First-principles data

| compound | symmetry | method | remark | result | lab value |
|---|---|---|---|---|---|
| CuPt-ordered Ga₀.₅Al₀.₅As | R3m | PBE | - | mass density 4.336 g/cm3; mean distance to the closest neighbouring atom 2.482 angstrom; a-axis lattice constant 4.058 angstrom; c-axis length 19.87 angstrom; ⟨dNN⟩ (As site, 4-fold coordination) 2.484 angstrom | - |
| intermetallic PtNi₆Al | P4/mmm | PBEsol | - | mass density 10.58 g/cm3; mean distance to the closest neighbouring atom 2.494 angstrom; a-axis lattice constant 3.561 angstrom; c-axis length 7.108 angstrom; ⟨dNN⟩ (Pt site, 12-fold coordination) 2.537 angstrom | - |
| VPt3 | Pm-3m | PBEsol | - | mass density 18.23 g/cm3; mean distance to the closest neighbouring atom 2.736 angstrom; a-axis lattice constant 3.870 angstrom; ⟨dNN⟩ (V site, 12-fold coordination) 2.736 angstrom | a = 3.879 Å (diffraction) |
| potassium lithium iron fluoride K₂LiFeF₆ | P-3m1 | PBE | - | mass density 2.828 g/cm3; mean distance to the closest neighbouring atom 2.160 angstrom; a-axis lattice constant 5.838 angstrom; c-axis length 5.073 angstrom; ⟨dNN⟩ (K site, 12-fold coordination) 3.031 angstrom | - |
| magnesium titanium boride MgTiB₄ | Pmmm | PBEsol | - | mass density 3.615 g/cm3; mean distance to the closest neighbouring atom 1.964 angstrom; a-axis lattice constant 3.047 angstrom; cell length b 3.298 angstrom; c-axis length 5.276 angstrom; ⟨dNN⟩ (Ti site, 12-fold coordination) 2.402 angstrom | - |
| Fe2Mn | P-3m1 | PBEsol | not the ground state | mass density 9.104 g/cm3; mean distance to the closest neighbouring atom 2.423 angstrom; a-axis lattice constant 2.426 angstrom; c-axis length 5.963 angstrom; ⟨dNN⟩ (Mn site, 12-fold coordination) 2.425 angstrom | - |
| cubic SrSnO3 | Pm-3m | PBEsol | - | mass density 6.333 g/cm3; mean distance to the closest neighbouring atom 2.196 angstrom; a-axis lattice constant 4.055 angstrom; ⟨dNN⟩ (Sr site, 5-fold coordination) 2.867 angstrom | SrSnO3 (perovskite, Pnma): density = 6.434 g/cm³ (from unit-cell volume) |
| strontium aluminum tantalate | R-3 | PBEsol | - | mass density 6.764 g/cm3; mean distance to the closest neighbouring atom 2.079 angstrom; a-axis lattice constant 5.500 angstrom; c-axis length 13.47 angstrom; ⟨dNN⟩ (Al site, 6-fold coordination) 1.909 angstrom | - |
| ordered In₀.₅Al₀.₅As₀.₅P₀.₅ | P3m1 | PBE | - | mass density 4.135 g/cm3; mean distance to the closest neighbouring atom 2.500 angstrom; a-axis lattice constant 4.108 angstrom; c-axis length 6.806 angstrom; ⟨dNN⟩ (P site, 4-fold coordination) 2.499 angstrom | - |
| HfTiCN | R3m | r2SCAN | - | mass density 9.561 g/cm3; mean distance to the closest neighbouring atom 2.202 angstrom; a-axis lattice constant 3.145 angstrom; ⟨dNN⟩ (Hf site, 6-fold coordination) 2.249 angstrom | - |
| intermetallic Fe₅Co₄Mn | P4/mmm | PBEsol | - | mass density 8.684 g/cm3; mean distance to the closest neighbouring atom 2.415 angstrom; a-axis lattice constant 2.788 angstrom; ⟨dNN⟩ (Mn site, 8-fold coordination) 2.410 angstrom | - |
| ZrSnGe₂O₈ | Pmm2 | PBE+D3(BJ) | - | mass density 6.072 g/cm3; mean distance to the closest neighbouring atom 1.941 angstrom; a-axis lattice constant 3.217 angstrom; cell length b 3.674 angstrom; c-axis length 11.18 angstrom; ⟨dNN⟩ (Sn site, 4-fold coordination) 2.001 angstrom | - |
| intermetallic RhPt | R-3m | LDA | - | mass density 17.60 g/cm3; mean distance to the closest neighbouring atom 2.703 angstrom; a-axis lattice constant 2.716 angstrom; ⟨dNN⟩ (Rh site, 12-fold coordination) 2.709 angstrom | - |
| SbBN₂ | P-6m2 | rev-vdW-DF2 | - | mass density 5.502 g/cm3; mean distance to the closest neighbouring atom 1.940 angstrom; a-axis lattice constant 3.360 angstrom; c-axis length 4.958 angstrom; ⟨dNN⟩ (Sb site, 3-fold coordination) 1.940 angstrom | - |
| SnSiCO₆ | P2 | PBE | - | mass density 3.519 g/cm3; mean distance to the closest neighbouring atom 1.531 angstrom; a-axis lattice constant 4.800 angstrom; cell length b 5.512 angstrom; c-axis length 5.073 angstrom; lattice parameter β (conventional cell) 116.4 ° | - |
| TaTiSi2 | Cmmm | r2SCAN | - | mass density 7.814 g/cm3; mean distance to the closest neighbouring atom 2.571 angstrom; a-axis lattice constant 3.561 angstrom; cell length b 4.530 angstrom; c-axis length 7.508 angstrom; ⟨dNN⟩ (Ta site, 12-fold coordination) 2.824 angstrom | - |
| wurtzite magnesium telluride | - | PBEsol | - | mass density 3.782 g/cm3; mean distance to the closest neighbouring atom 2.786 angstrom; a-axis lattice constant 4.559 angstrom; c-axis length 7.411 angstrom; ⟨dNN⟩ (Mg site, 4-fold coordination) 2.788 angstrom | density = 3.86 g/cm³ (wurtzite, calculated density), a = 4.54, c = 7.395 Å |
| NbFeO₂Se₂ | Cmmm | PBEsol | not the ground state | mass density 6.025 g/cm3; mean distance to the closest neighbouring atom 2.159 angstrom; a-axis lattice constant 6.831 angstrom; cell length b 8.961 angstrom; c-axis length 3.050 angstrom; ⟨dNN⟩ (Fe site, 2-fold coordination) 2.135 angstrom | - |
| NaTaO3 | Amm2 | PBE | - | mass density 6.624 g/cm3; a-axis lattice constant 3.975 angstrom; cell length b 5.631 angstrom; c-axis length 5.643 angstrom; ⟨dNN⟩ (Na site, 12-fold coordination) 2.819 angstrom | NaTaO3 (Pnma): density = 7.127 g/cm³ (single crystal) |
| intermetallic RuPtPdNi | Pmmm | PBEsol | - | mass density 14.28 g/cm3; mean distance to the closest neighbouring atom 2.663 angstrom; a-axis lattice constant 3.764 angstrom; cell length b 3.770 angstrom; c-axis length 3.780 angstrom; ⟨dNN⟩ (Ru site, 12-fold coordination) 2.667 angstrom | - |
| 1T-titanium(IV) selenide | - | rev-vdW-DF2 | - | mass density 5.324 g/cm3; mean distance to the closest neighbouring atom 2.555 angstrom; a-axis lattice constant 3.520 angstrom; c-axis length 5.980 angstrom; ⟨dNN⟩ (Ti site, 6-fold coordination) 2.555 angstrom | density = 5.26 g/cm³ (hexagonal), a = 3.542, c = 6.015 Å (1T) |
| ZnAuCu | Imma | PBE | - | mass density 11.09 g/cm3; mean distance to the closest neighbouring atom 2.617 angstrom; a-axis lattice constant 4.824 angstrom; cell length b 5.723 angstrom; c-axis length 7.070 angstrom; ⟨dNN⟩ (Zn site, 16-fold coordination) 3.078 angstrom | - |
| LuZnAlC2 | P-4m2 | PBE | - | mass density 6.799 g/cm3; mean distance to the closest neighbouring atom 2.198 angstrom; a-axis lattice constant 3.590 angstrom; c-axis length 5.521 angstrom; ⟨dNN⟩ (Zn site, 4-fold coordination) 2.151 angstrom | - |
| HfSi₃C₂Ge₂ | P3m1 | PBEsol | - | mass density 6.052 g/cm3; mean distance to the closest neighbouring atom 2.104 angstrom; a-axis lattice constant 3.183 angstrom; c-axis length 13.51 angstrom; average distance from the Hf site to its first coordination shell 2.212 angstrom | - |
| WSSe | P-6m2 | PBE+D3(BJ) | - | mass density 8.656 g/cm3; mean distance to the closest neighbouring atom 2.473 angstrom; a-axis lattice constant 3.221 angstrom; c-axis length 12.59 angstrom; ⟨dNN⟩ (W site, 6-fold coordination) 2.473 angstrom | - |
| ordered Hf₀.₅Ti₀.₅B | R-3m | PBE | - | mass density 7.996 g/cm3; mean distance to the closest neighbouring atom 2.313 angstrom; a-axis lattice constant 3.330 angstrom; c-axis length 16.09 angstrom; ⟨dNN⟩ (B site, 6-fold coordination) 2.346 angstrom | - |
| GeBi₂S₂Te₂ | R3m | rev-vdW-DF2 | - | mass density 6.978 g/cm3; mean distance to the closest neighbouring atom 2.856 angstrom; a-axis lattice constant 4.128 angstrom; c-axis length 39.18 angstrom; average distance from the Bi site to its first coordination shell 3.099 angstrom | - |
| AsBNP | P3m1 | PBEsol | - | mass density 3.951 g/cm3; mean distance to the closest neighbouring atom 1.774 angstrom; a-axis lattice constant 3.033 angstrom; c-axis length 6.896 angstrom; ⟨dNN⟩ (As site, 3-fold coordination) 2.068 angstrom | - |
| vanadium niobium oxide VNbO₄ | P-4m2 | PBEsol | - | mass density 5.866 g/cm3; mean distance to the closest neighbouring atom 1.963 angstrom; a-axis lattice constant 3.419 angstrom; c-axis length 5.033 angstrom; ⟨dNN⟩ (V site, 4-fold coordination) 1.971 angstrom | - |
| HfGa | P-6m2 | PBE | - | mass density 10.53 g/cm3; mean distance to the closest neighbouring atom 2.936 angstrom; a-axis lattice constant 3.123 angstrom; c-axis length 4.634 angstrom; ⟨dNN⟩ (Ga site, 12-fold coordination) 3.029 angstrom | - |
| Pb2Au3Sb3O8 | R32 | PBE | - | mass density 9.743 g/cm3; mean distance to the closest neighbouring atom 2.277 angstrom; a-axis lattice constant 8.932 angstrom; c-axis length 11.09 angstrom; ⟨dNN⟩ (Pb site, 8-fold coordination) 2.754 angstrom | - |
| magnesium metastannate | Cm | PBE | - | mass density 5.186 g/cm3; mean distance to the closest neighbouring atom 2.007 angstrom; a-axis lattice constant 12.99 angstrom; cell length b 3.214 angstrom; c-axis length 5.903 angstrom; lattice parameter β (conventional cell) 96.82 ° | - |